Simulation summary

Hf2Zr2CN3 (Cmmm) by DFT-PBEsol → formation energy -1.72 eV/atom
Pd2Na (Fd-3m) by DFT-PBEsol → intraband plasma frequency ωp (isotropic average) 4.974 eV, direction-averaged ρλ 12.04 10⁻¹⁶ Ω m², Poisson's ratio νH in the Hill approximation 0.283, isotropic aggregate VP 4.635 km/s, speed of sound (shear waves, polycrystal) 2.549 km/s, Debye temperature derived from elastic moduli 326.4 K
Zn3Hg2CdS6 (Pmm2) by DFT-PBEsol (remark: without LO-TO splitting) → highest phonon wavenumber at q = 0 (without LO–TO splitting) 310 1/cm
CV2 (P-3m1), +1.2% axial strain in the [11-20] direction by DFT-r2SCAN → mean lateral strain ε_lat -0.711 %
MoAgNi2 (I4/mmm) by TM → DOS near EF (about ±0.2 eV) 1.049 states/eV per atom, ⟨vF⟩ 2.087 10⁵ m/s
CaAs2 (P2_1/m) by DFT-PBEsol (remark: doubtful: differences from other cells or methods may come from unequal k-meshes, smearings or other settings) → G_Hill 26.47 GPa, E_VRH 67.52 GPa
Ga6NP4As (P3m1) by GFN1-xTB (tight binding) (remark: without LO-TO splitting) → highest phonon wavenumber at q = 0 (without LO–TO splitting) 416 1/cm
HfZrMoPt (P4mm) by SevenNet-0 (machine-learned potential) (remark: without LO-TO splitting) → highest phonon wavenumber at q = 0 (without LO–TO splitting) 175 1/cm
fergusonite LaNbO4 (C2/c), -0.8% uniaxial strain along [001] by SevenNet-0 (machine-learned potential) (remark: doubtful) → E_strained − E_unstrained 0.170 meV atom⁻¹, uniaxial stress (tension positive) -0.442 GPa
Hg2SiSe4 (I-4) by TASK → calculated E_gap 1.75 eV
TaMo2TiSi4 (Pmm2), -3% axial strain in the [010] direction by MS1 → mean atomic volume 14.7 Å^3/atom
ZrMg2SO3 (Cm) by DFT (LDA) → mean atomic volume 14.6 Å^3/atom
Zr3Pt2RuZn3 (P-62m) by PET-OMAD-S (machine-learned potential) → formation energy -0.69 eV/atom
wakefieldite (yttrium orthovanadate) by rev-vdW-DF2 → mean atomic volume 13.4 Å^3/atom [lab value: volume 13.28 Å³/atom (diffraction)]
AgSr2 (I4/mmm), in the Ba2Ag lattice by DFT-PBEsol (remark: doubtful) → DOS near EF (about ±0.2 eV) 1.010 states/eV per atom
post-aragonite SrCO3 (Pmmn) by DFT-PBEsol (remark: doubtful) → conduction-band effective mass 2.31 mₑ
GaAl3P3Sb (Pmm2) by GW (G0W0@r²SCAN) → calculated lowest direct bandgap 1.726 eV
dolomite-type MgSrC2O6 by r²SCAN+D3(BJ) → conduction-band effective mass 1.45 mₑ
ZnSiN2 (I-42d), -2% biaxial strain in the (110) plane by DFT-HSE06 → calculated lowest direct bandgap 4.667 eV, E_strained − E_unstrained 11.76 meV atom⁻¹, average of the two in-plane principal stresses (tension taken as positive) -9.332 GPa
Ba2Cu2CoO2Se2 (I4/mmm) by r²SCAN+SOC → DOS near EF (about ±0.2 eV) 0.382 states/eV per atom, highest spin magnetic moment among all atomic sites 2.024 μ_B, largest orbital moment magnitude on any atom 0.106 μ_B
CoNbTiSi2 (I-4m2) by WC → DOS near EF (about ±0.2 eV) 0.865 states/eV per atom, spin polarization P close to the Fermi level 6.64 %, highest spin magnetic moment among all atomic sites 1.095 μ_B
KTaO3 (Pm-3m) by SCAN → mean atomic volume 12.6 Å^3/atom [lab value: volume 12.69 Å³/atom (298 K, diffraction)]
MgZnS2 (I-42d), +1% uniaxial strain along [110] by DFT-PBEsol → E_strained − E_unstrained 0.412 meV atom⁻¹, uniaxial stress (tension positive) 0.632 GPa
BiIrPb2O6 (R-3) by DFT-PBEsol → Debye temperature derived from elastic moduli 277.3 K